Resistivity at 300 K: calculated and measured

### hexagonal WC (P-6m2)
| source | value | notes |
|---|---|---|
| lab | 20 μΩ cm | δ-WC, hexagonal |
| lab | 19.2 μΩ cm | printed as conductivity |
| lab | 19 μΩ cm | - |
| lab | 19.157 μΩ cm | 298 K |
| the Boltzmann equation for a metal (on r2SCAN's electron-phonon coupling, with PBEsol's spin-orbit correction) | 15.07 μΩ cm | calculated |
| r²SCAN | 12.83 μΩ cm | calculated |
| GGA-PBEsol | 11.14 μΩ cm | calculated |

### DyNi2B2C (I4/mmm)
| source | value | notes |
|---|---|---|
| lab | 41.6 μΩ cm | single crystal, in the basal plane, 295 K, in-plane resistivity |
| r²SCAN | 32 μΩ cm | calculated |

### orthorhombic Mo2NiB2
| source | value | notes |
|---|---|---|
| lab | 41.5 μΩ cm | - |
| r²SCAN | 24 μΩ cm | calculated |
| GGA-PBEsol | 23.04 μΩ cm | calculated |

### MoAs2 (C2/m)
| source | value | notes |
|---|---|---|
| lab | 190 μΩ cm | monoclinic, single crystal, 300 K, four-point ac resistivity |
| GGA-PBEsol | 51.71 μΩ cm | calculated |
| r²SCAN | 61 μΩ cm | calculated |

### D8m Mo5Si3
| source | value | notes |
|---|---|---|
| lab | 45.9 μΩ cm | tetragonal T1 |
| r²SCAN | 43.98 μΩ cm | calculated |

### sigma-Nb2Al
| source | value | notes |
|---|---|---|
| lab | 137.9 μΩ cm | - |
| lab | 135 μΩ cm | 293 K |
| lab | 300 μΩ cm | sigma |
| phonons alone in r2SCAN, at 300 K | 123 μΩ cm | calculated |

### GdRh3C (Pm-3m)
| source | value | notes |
|---|---|---|
| lab | 180 μΩ cm | polycrystal, 295 K |
| GGA-PBEsol | 22 μΩ cm | calculated |

### ZrB12 (Fm-3m)
| source | value | notes |
|---|---|---|
| lab | 22 μΩ cm | UB12 type, 293 K |
| r²SCAN | 20 μΩ cm | calculated |

### α-Sc
| source | value | notes |
|---|---|---|
| lab | 56.2 μΩ cm | α, 298 K |
| lab | 61 μΩ cm | hcp |
| lab | 55 μΩ cm | 293 K |
| lab | 56.5 μΩ cm | α, 293 K |
| GGA-PBEsol | 41.31 μΩ cm | calculated |
| r²SCAN | 57.01 μΩ cm | calculated |

### HfSiS (P4/nmm)
| source | value | notes |
|---|---|---|
| lab | 33 μΩ cm | PbFCl-type tetragonal, single crystal, in the basal plane, 300 K, electrical transport |
| GGA-PBEsol | 15.76 μΩ cm | calculated |
| r²SCAN | 16.92 μΩ cm | calculated |

### LaCoPO (P4/nmm)
| source | value | notes |
|---|---|---|
| lab | 250 μΩ cm | polycrystal, 60% dense, 300 K, four-probe |
| GGA-PBEsol | 28 μΩ cm | calculated |

### C40 NbSi2
| source | value | notes |
|---|---|---|
| lab | 50 μΩ cm | - |
| lab | 50.4 μΩ cm | bulk material, depends strongly on preparation |
| r²SCAN | 30.87 μΩ cm | calculated |